compound; symmetry; case; theory; remark; result; lab value
VRh; P4/mmm; (110) surface, 21.0 Å film; SevenNet-0 (machine-learned potential); -; surface energy γ 2.40 J/m²; -
TiRh6Al5; Cmmm; neutral V_Al (site 1 of 3), 36-atom cell, from the pure elements; rev-vdW-DF2; doubtful: it includes the strain energy of another functional's geometry; formation enthalpy 1.99 eV; -
copper zinc silicon sulfide; Pc; Te_S (site 2 of 4), 1 in 16; HSE; -; "lattice parameter along the a axis 6.193 angstrom; cell length b 6.466 angstrom; lattice constant c 9.760 angstrom; average nearest-neighbor distance at the 4-coordinate dopant site 2.541 angstrom; ΔV_atom/V_atom 2.603 %"; -
PtNiGa; C2/m; (110) surface, 10.2 Å film; r²SCAN; -; DOS near EF (about ±0.2 eV) 0.570 states/eV per atom; -
Ni5Ge(110); Cmme; 8.1 Å film; HSE; -; net spin moment 0.61 μB/atom; -
silver(III) oxide; Fdd2; In_Ag, 8.33% In; r²SCAN; -; "computed max. energy gap near EF 0.620 eV; computed electronic gap between occupied and empty levels 0.620 eV"; -
MnP-type vanadium monosulfide(010); -; 9.5 Å film; HSE; doubtful: it includes the strain energy of another functional's geometry; surface energy γ 1.18 J/m²; -
2H delafossite silver aluminate; -; -; HSE12s; -; "computed max. energy gap near EF 3.140 eV; computed electronic gap between occupied and empty levels 3.140 eV"; AgAlO2 (Pna21): optical gap 2.8 eV (give or take 0.1, at an unstated temperature, by diffuse reflectance, on a powder)
InGaN2; Amm2; Ge substituting for In (site 2 of 3), 1 in 8; r²SCAN; -; "lattice parameter along the a axis 3.330 angstrom; cell length b 13.41 angstrom; lattice constant c 9.425 angstrom; average nearest-neighbor distance at the 4-coordinate dopant site 1.897 angstrom; ΔV_atom/V_atom -1.360 %"; -
TiMoN; P4/nmm; -; GGA-PBEsol; -; ΔHf -1.20 eV/atom; -
discandium carbide; P-3m1; Cd_Sc, 1 in 18; GGA-PBEsol; -; DOS near EF (about ±0.4 eV) 0.753 states/eV per atom; -
TiAu2Sn; P4/mmm; neutral V_Au, 32-atom cell, from the pure elements; HSE; doubtful: it includes the strain energy of another functional's geometry; formation enthalpy 0.86 eV; -
BaPdAg2Ga4(10-10); R-3m; 6.3 Å film; r²SCAN; -; computed Eg 0.00 eV; -
ordered Hf0.5Zr0.5Si; Pmc2_1; -; GGA-PBEsol; -; V/N 17.0 Å^3/atom; -
ThCuPO; P4/nmm; -; HSE; -; computed Eg 0.00 eV; -
HfZrS2Te2; C2/m; -; r2SCAN+SOC; -; DOS near EF (about ±0.2 eV) 0.108 states/eV per atom; -
Ba2SnBi2; P4/mbm; -; GGA-PBEsol; -; V/N 36.5 Å^3/atom; -
HfW3Mo4N8; Pm; C_N (site 5 of 8), 12.5% C; TM; -; DOS near EF (about ±0.4 eV) 0.373 states/eV per atom; -
CaRuO4; I41/amd; Os substituting for Ru, 1 in 8; SOGGA; doubtful: it includes the strain energy of another functional's geometry; substitutional energy 0.20 eV; -
Mg5Au4Ge; P4/mmm; (110) surface, 9.2 Å film; GGA-PBEsol; -; WF 4.02 eV; -
Ta3Mo; Pmma; -; GGA-PBEsol; -; DOS near EF (about ±0.2 eV) 0.916 states/eV per atom; -
Mg2Ir3Zn3; Amm2; -; GGA-PBEsol; without LO-TO splitting; highest phonon wavenumber at q = 0 (without LO–TO splitting) 355 cm^-1; -
VNi2Ga(110); Fm-3m; 8.1 Å film; DFT-LDA; -; DOS near EF (about ±0.2 eV) 1.050 states/eV per atom; -
MoSi2-type Ti2Pd; I4/mmm; Si substituting for Ti, 1 in 18; HSE; -; DOS near EF (about ±0.4 eV) 0.523 states/eV per atom; -